Calculated properties

[spline MEAM (force field)] bcc molybdenum, under 4 GPa: volume = 15.6 Å³/atom [experiment: Mo (Im-3m) at ambient pressure: volume 15.59 Å³/atom (diffraction)]
[PET-OMat-S (machine-learned potential)] Cd-Mg-Bi compound CdMg2Bi2 (space group #164): formation enthalpy = -0.06 eV per atom
[DFT (PBE)] ordered In0.75Ga0.25P0.25Sb0.75 (space group #25): length of lattice vector a = 4.488 angstrom, b = 4.519 angstrom, lattice parameter c = 12.71 angstrom, density = 5.222 g/cm^3, mean nearest-neighbor separation = 2.723 angstrom, shortest In nearest-neighbour distance = 2.654 angstrom
[PET-OMat-S (machine-learned potential)] HfNb7C2N6 (space group #25): formation enthalpy = -0.94 eV per atom
[DFT-LDA] niobium tungsten oxide NbWO5 (space group #107): electronic density of states near the Fermi level (within about 0.2 eV) = 0.273 states/eV per atom
[PBE+D3(BJ)] HfVSSe3 (space group #156), +1% [1-100] uniaxial strain, lateral dimensions fixed: magnetization M = 0.18 μB/atom
[DFT (PBE)] Si3CGe2 (space group #44), -1% axial strain in the [010] direction: electronic density of states near the Fermi level (within about 0.2 eV) = 0.082 states/eV per atom, strain-induced change in total energy = 1.131 meV per atom, stress along the uniaxial loading direction (positive for tension) = -1.989 GPa
[r2SCAN0] Li-La-Bi compound Li3LaBi2 (space group #164), (0001) biaxial strain, ε = +2%: calculated bandgap energy = 1.06 eV
[rVV10] SnTiS2Se2 (space group #156): lowest zone-centre optic mode frequency (negative when imaginary) = 25.17 cm^-1
[r2SCAN+rVV10] PbSiC2 (space group P3m1), -1.5% biaxial strain in the (10-10) plane: calculated bandgap energy = 0.93 eV
[SCAN] tin ditelluride (space group #227): electronic density of states near the Fermi level (within about 0.4 eV) = 0.513 states/eV per atom
[LAK] ordered Zr0.5Ti0.5N (space group #123) (remark: doubtful: it includes the strain energy of another functional's geometry): energy per atom referenced to the C2/m structure = 22.90 meV per atom
[DFT (PBE)] IrAgCd4Al2 (space group R3m): volume = 20.5 Å³/atom
[LAK] Cd4Zn2SSe5 (space group P3m1): average electron effective mass = 0.14 m₀
[SCAN] bcc calcium: electronic density of states near the Fermi level (within about 0.2 eV) = 1.530 states/eV per atom, mean Fermi speed = 3.947 10⁵ m/s
[r2SCAN meta-GGA] InSc5N6 (space group P-6m2): directional harmonic mean hole mass ⟨1/m_h*⟩⁻¹ = 0.334 m₀
[DFT (PBEsol)] ordered Sn0.5Ge0.5 (space group #53), (001) biaxial strain, ε = +0.5%: electronic density of states near the Fermi level (within about 0.2 eV) = 0.108 states/eV per atom, strain-induced change in total energy = 0.317 meV per atom, mean biaxial stress (tension positive) = 0.399 GPa
[GFN1-xTB (tight binding)] TaSi5Ge6 (space group P-4m2), at 6 GPa: electronic density of states near the Fermi level (within about 0.4 eV) = 0.595 states/eV per atom
[DFT (PBEsol)] hcp ruthenium (space group #194), (0001) biaxial strain, ε = +0.75%: electronic density of states near the Fermi level (within about 0.2 eV) = 0.775 states/eV per atom, mean Fermi speed = 6.899 10⁵ m/s, strain-induced change in total energy = 2.773 meV per atom, mean biaxial stress (tension positive) = 5.075 GPa
[SevenNet-0 (machine-learned potential)] orthorhombic sodium hydroxide: elastic-constant Debye temperature T_D = 374.1 K
[DFT (PBE)] Fe (space group I4/mmm), +2.25% shear strain between [110] and [001]: magnetization M = 0.00 μB/atom [experiment: Fe (bct, I4/mmm): saturation moment per atom 2.2 μB (40 K, 0.8 nm film on MgO(001), Au capped, polarised neutron reflection)]
[r2SCAN meta-GGA] GeSb2STe3, freestanding sheet: average electron effective mass = 0.18 m₀
[LAK] TiSnS3Te (space group #156), (0001) biaxial strain, ε = +1% (remark: doubtful): electronic density of states near the Fermi level (within about 0.2 eV) = 0.126 states/eV per atom
[DFT-LDA] AlB3As4 (space group #44), under 3 GPa: electronic density of states near the Fermi level (within about 0.4 eV) = 0.153 states/eV per atom
[PET-OMAD-S (machine-learned potential)] ordered RuGe0.25Si0.75 (space group #146), (0001) biaxial strain, ε = -1%: lowest zone-centre optic mode frequency (negative when imaginary) = 131.8 cm^-1
[DFT (PBEsol)] ordered Hf0.5Zr0.5NBr, freestanding sheet, in-plane uniaxial ε = +1.5%, ⊥ shortest lattice translation: average electron effective mass = 0.62 m₀
[DFT-LDA] ordered CrW0.5Mo0.5N2 (space group #156), P3m1 ordered phase, 14% dissimilar pairs: electronic density of states near the Fermi level (within about 0.4 eV) = 0.609 states/eV per atom
[r2SCAN meta-GGA] SrZn2N2 (space group P2/m), -0.8% uniaxial strain along [100]: length of lattice vector a = 4.041 angstrom, b = 3.404 angstrom, lattice parameter c = 5.620 angstrom, density = 5.529 g/cm^3, mean nearest-neighbor separation = 2.092 angstrom, shortest Sr nearest-neighbour distance = 2.642 angstrom
[PBE+D3(BJ)] ordered GaTe0.5Se0.5 (space group #160) (remark: without LO-TO splitting): highest optical phonon frequency at Γ = 288 cm^-1
[r2SCAN meta-GGA] TaGe (space group P63/mmc): density = 9.661 g/cm^3, mean nearest-neighbor separation = 2.541 angstrom, length of lattice vector a = 4.450 angstrom, lattice parameter c = 5.082 angstrom, mean bond length between the Ta site and its 4 nearest neighbours = 2.555 angstrom
[DFT (PBEsol)] defect chalcopyrite HgAl2S4 (remark: doubtful): directional harmonic mean hole mass ⟨1/m_h*⟩⁻¹ = 1.847 m₀
[r2SCAN meta-GGA] NaCl-type indium antimonide: bulk modulus K = 55 GPa [experiment: InSb (zincblende, F-43m): bulk modulus 47 GPa]